Simulation summary

monoclinic BiAsSe (space group C2/m), under 1 GPa pressure / r2SCAN+D3(BJ) (remark: doubtful) / lowest zone-center optical phonon frequency (negative if imaginary): -25.70 cm-1
monoclinic CaSbO₂Cl (space group P2₁/m), biaxially strained by -1% in the (001) plane / GW (G₀W₀@HSE06) / theoretical energy band gap: 5.4 eV
Zr3Mg2 (space group R-3m) / EAM (force field) / Hill-averaged shear modulus G_H: 23.26 GPa / aggregate Young's modulus Y (VRH): 65.59 GPa / c11: 195.4 GPa / c12: 94.93 GPa / c13: 72.40 GPa / c33: 226.6 GPa
rhombohedral Ti₃N₄ (titanium(IV) nitride) (space group R3̄m) / DFT (PBEsol) / E_form: -1.5 eV/atom
trigonal Ni-Ga-Sn compound Ni₂Ga₂Sn (space group P3̄m1) / HSE06 hybrid DFT / theoretical energy band gap: 0.0 eV
hexagonal titanium palladium germanide (TiPdGe) (space group P6̄2m) / LAK / density of states N(E) averaged over approximately E_F ± 0.2 eV: 0.449 states/eV per atom
hexagonal Ba₃Pb₃Sr₂Ta₄O₁₈ (space group P6̄) / HSE06 hybrid DFT / theoretical energy band gap: 3.6 eV
rhombohedral Ga₃Al₂P₃N₂ (space group R3m) / DFT (PBEsol) / E_form: -0.4 eV/atom
orthorhombic magnesium zirconium titanium oxide (MgZrTiO₅) (space group Cmc2₁), under 4 GPa pressure / DFT (PBEsol) / lowest zone-center optical phonon frequency (negative if imaginary): 97.53 cm-1 / mean electronic dielectric constant ε_∞: 4.508 / long-wavelength index of refraction (isotropic average): 2.123
tetragonal Ni₅SiP (space group P4/mmm) / BLYP / density of states N(E) averaged over approximately E_F ± 0.2 eV: 0.634 states/eV per atom
RbNa2H3 (space group Immm) / r2SCAN meta-GGA / lowest zone-center optical phonon frequency (negative if imaginary): 76.02 cm-1 / mean electronic dielectric constant ε_∞: 2.761 / long-wavelength index of refraction (isotropic average): 1.662
tetragonal W₂SO₅ (space group P4mm) / PET-MAD-S 1.6 (machine-learned potential) / bulk modulus: 52 GPa
rhombohedral ScGeSbTe₄ (space group R3m), biaxially strained by +1.5% in the (0001) plane / rVV10 / energy difference ΔE with respect to the unstrained lattice: 2.885 meV/atom / average in-plane stress (tensile positive): 0.978 GPa
tetragonal silver cadmium iodide (space group I4̄2m), +2.4% biaxial (100) strain at constant perpendicular cell length / HISS (remark: without LO-TO splitting) / highest Γ-point phonon frequency: 139 cm-1
rhombohedral HgGeF₆ (space group R3̄) / RPA@r2SCAN (remark: doubtful: it includes the strain energy of another functional's geometry) / E_form: -2.2 eV/atom
trigonal titanium aluminum silicide (TiAl₂Si₂) (space group P3̄m1) / r2SCAN meta-GGA / E_form: -0.1 eV/atom
monoclinic InAl₂GaAs₂Sb₂ (space group Pm), biaxially strained by +1.5% in the (010) plane / MS0 / energy difference ΔE with respect to the unstrained lattice: 4.615 meV/atom / average in-plane stress (tensile positive): 1.749 GPa
hexagonal Zr-Ga compound ZrGa₂ (space group P6/mmm), shear strain of +3% between the [0001] and [112̄0] directions / MACE-MPA-0 (machine-learned potential) / lowest zone-center optical phonon frequency (negative if imaginary): -25.29 cm-1
TaCuCo4 (space group F-43m) / PET-OMat-S (machine-learned potential) (remark: without LO-TO splitting) / highest Γ-point phonon frequency: 393 cm-1
rhombohedral francium osmium fluoride (FrOsF₆) (space group R3̄) / HSE06 hybrid DFT (remark: without LO-TO splitting) / highest Γ-point phonon frequency: 691 cm-1
orthorhombic Na₂VI₃F (space group Immm) / HSE06 hybrid DFT / maximum atom-resolved spin moment: 2.386 μ_B
GaAl2NP2 (space group P3m1), -1% biaxial strain in the (0001) plane / r2SCAN meta-GGA / volume per atom: 17 Å^3/atom
tetragonal Ta-Ni-Al compound TaNi₂Al (space group P4/mmm) / PET-OMat-S (machine-learned potential) / Hill-averaged shear modulus G_H: 75.85 GPa / aggregate Young's modulus Y (VRH): 199.6 GPa / c11: 247.1 GPa / c12: 154.3 GPa / c13: 144.7 GPa / c33: 240.8 GPa
tetragonal Ti-Ru-Ir-Al compound Ti₂Ru₄IrAl₃ (space group P4mm) / HSE06 hybrid DFT / density of states N(E) averaged over approximately E_F ± 0.2 eV: 0.282 states/eV per atom
tetragonal Ti-Rh-Ag compound TiRhAg₂ (space group I4/mmm), under 4.5 GPa pressure / HSE06 hybrid DFT / theoretical energy band gap: 0.0 eV
anatase-type TaNO, biaxially strained by -3% in the (001) plane / HSE06 hybrid DFT / theoretical minimum vertical band gap: 3.309 eV [lab value: unstrained TaNO (C2/m): smallest direct gap 2.59 eV (powder, optical)]
rhombohedral cadmium mercury telluride (CdHg₆Te₇) (space group R3m) / DFT (PBEsol) / lowest zone-center optical phonon frequency (negative if imaginary): 13.32 cm-1
orthorhombic Ag-Pd-Cu-Sn compound Ag₃PdCu₂Sn₂ (space group Amm2) / SevenNet-0 (machine-learned potential) / Hill-averaged shear modulus G_H: 13.84 GPa / aggregate Young's modulus Y (VRH): 39.59 GPa / Poisson's ratio (Hill): 0.430 / longitudinal wave speed c_L in a polycrystal: 3.436 km/s / speed of sound (shear waves, polycrystal): 1.203 km/s / Θ_D (elastic): 157.6 K
monoclinic ScGaSb₂S₆ (space group Pm) / DFT-LDA / hole effective mass m_h* harmonically averaged over directions: 0.497 m0
monoclinic rubidium palladium mercury chloride (Rb₂PdHg₂Cl₈) (space group C2/m), shear strain of +0.75% between the [010] and [001] directions / r2SCAN+SOC / energy difference ΔE with respect to the unstrained lattice: 0.022 meV/atom / stress in shear: 0.025 GPa
orthorhombic tantalum tungsten germanide (Ta₂WGe₆) (space group C222) / SevenNet-l3i5 (machine-learned potential) / bulk modulus: 155 GPa
BaMgTe2 (space group R-3m) / HSE06 hybrid DFT / theoretical minimum vertical band gap: 2.515 eV / hole effective mass m_h* harmonically averaged over directions: 0.313 m0